TaV2C (space group #63) | GGA-PBEsol | cell volume per atom 11.6 A^3/atom
SrPd2Sn2 (space group #12) | r2SCAN+SOC | cell volume per atom 23.9 A^3/atom
B-type Sc2O3, +1.5% strain applied along the [001] axis | r²SCAN | cell volume per atom 11.2 A^3/atom [lab value: unstrained Sc2O3 (Ia-3): volume = 11.80 Å³/atom (diffraction)]
Hf2WAl3 (space group R-3m), +1.5% uniaxial strain along [0001] | PET-OMAD-S (machine-learned potential) | cell volume per atom 17.3 A^3/atom
MgAl2TiO6 (space group #146) | MACE-MPA-0 (machine-learned potential) | cell volume per atom 9.6 A^3/atom
Cu3AsTe2Se2 (space group #5), +1% strain applied along the [001] axis | SevenNet-l3i5 (machine-learned potential) | cell volume per atom 24.5 A^3/atom
HfHgS2 (space group #166) | r²SCAN | cell volume per atom 27.9 A^3/atom
BaLa3Pd (space group #221) | SCAN+rVV10 | cell volume per atom 40.4 A^3/atom